Computed values

RuAuF6 (space group R-3) by DFT (LDA) -> largest on-site spin moment 1.787 μ_B
Rb4MoS4 (space group P-43m), +2.4% shear strain between [110] and [001] by HSE06@PBE -> largest on-site spin moment 1.348 μ_B
Li2MnGeSe4 (space group I-42m), magnetic moments in a 120° spiral by DFT (r2SCAN) -> largest on-site spin moment 4.315 μ_B, relative total energy (ferromagnetic start = 0) -5.819 meV per Mn atom
Ag2MnF6 (space group C2/m) by optB86b-vdW -> largest on-site spin moment 2.753 μ_B
Sn2V2SSe7 (space group P3m1) by HSE06+D3(BJ) -> largest on-site spin moment 1.661 μ_B
wurtz-stannite Cu2FeSiS4, parallel magnetic moments by WC -> largest on-site spin moment 3.033 μ_B [measured: Cu2FeSiS4 (Pmn21): ordered moment 2.9 μB (for Fe, give or take 0.1, at 2 K, by neutron diffraction, on a powder)]
Fe2Pt3Pd2 (space group C2/m), parallel magnetic moments by WC -> largest on-site spin moment 3.011 μ_B
Rb2CoF4 (space group I4/mmm), +2% uniaxial strain along [110] by r²SCAN-L -> largest on-site spin moment 2.723 μ_B
V2Ti2S5Se3 (space group Pm), on the lattice of V2Sn2S5Se3 by HSE06+D3(BJ) -> largest on-site spin moment 1.686 μ_B
Fe2Se3O12 (space group P2_1/c) by HISS (remark: not the ground state) -> largest on-site spin moment 4.293 μ_B
Cd2FeHgTe4 (space group Pmm2), uniaxial strain ∥ [010]: +0.75% by DFT-PBEsol -> largest on-site spin moment 3.069 μ_B, E_strain 0.239 meV per atom, uniaxial stress (tension positive) 0.315 GPa
TiWAl10 (space group P312), +1% biaxial strain in the (0001) plane by DFT-PBEsol (remark: doubtful) -> largest on-site spin moment 0.278 μ_B
VPt2S3Se3 (space group Cm), constrained to the SnPt2S3Se3 lattice by hybrid DFT (HSE06) -> largest on-site spin moment 1.821 μ_B
Sn2MnSe3S3 (space group Cm), (001) plane strained biaxially by +1% by rVV10 -> largest on-site spin moment 3.004 μ_B, E_strain 1.163 meV per atom, mean in-plane stress σ∥ (positive = tensile) 0.747 GPa
L10 PtMn, (100) plane strained biaxially by +3% by DFT (LDA) -> largest on-site spin moment 3.386 μ_B [measured: unstrained PtMn (P4/mmm): ordered moment 4.3 μB (powder, for Mn, 295 K, neutron diffraction)]
CsKUBr6 (space group F-43m) by PBEsol+U -> largest on-site spin moment 2.118 μ_B
trirutile Ta2VO6 by LAK (remark: not the ground state) -> largest on-site spin moment 2.479 μ_B
Ag2MnTeO6 (space group R3) by hybrid DFT (HSE06) -> largest on-site spin moment 2.986 μ_B, median of the energy distribution of optical transitions 6.570 eV
Cs2KCrBrCl5 (space group I4mm) by DD-r²SCANH -> largest on-site spin moment 3.021 μ_B
YbFe2Ge2 (space group I4/mmm), ferromagnetic (001) sheets with alternating magnetization by DFT-PBEsol -> largest on-site spin moment 1.157 μ_B, total energy with respect to the ferromagnetically initialised solution 4.68 meV per Fe atom
chromium disulfide (space group Pa-3) by hybrid DFT (HSE06) -> largest on-site spin moment 2.902 μ_B
CsCrTe2 (space group R3m), external pressure of 0.5 GPa by hybrid DFT (HSE06) -> largest on-site spin moment 3.343 μ_B
CsMnVF6 (space group P312) by BEEF-vdW -> largest on-site spin moment 4.576 μ_B
V2Ti2O7 (space group C2/m) by DFT (r2SCAN) -> largest on-site spin moment 1.842 μ_B
TiVO4 (space group Pmc2_1) by DFT (r2SCAN) -> largest on-site spin moment 0.842 μ_B
Pu2O2Se (space group P-3m1) by TASK -> largest on-site spin moment 5.106 μ_B
VMoF6 (space group R-3) by hybrid DFT (HSE06) -> largest on-site spin moment 2.586 μ_B
cesium hexafluoroosmate(V) (space group R-3m), uniaxial strain ∥ [1-100]: +1%, transverse dimensions constant by TPSS -> largest on-site spin moment 1.409 μ_B
CsErO2 (space group R-3m) by DFT (r2SCAN) -> largest on-site spin moment 2.858 μ_B
layered perovskite Rb2NiF4, uud state by AM05 -> largest on-site spin moment 1.653 μ_B, energy measured from the state obtained with initially parallel spins 0.089 meV per Ni atom
RbCrTeO6 (space group P312), external pressure of 15 GPa by hybrid DFT (HSE06) -> largest on-site spin moment 1.147 μ_B
TaMnRhPt (space group Pmmm), magnetic moments in a 120° spiral by DFT-PBEsol -> largest on-site spin moment 2.080 μ_B, electronic DOS in a window of about ±0.4 eV centered on the Fermi energy 0.722 states/eV per atom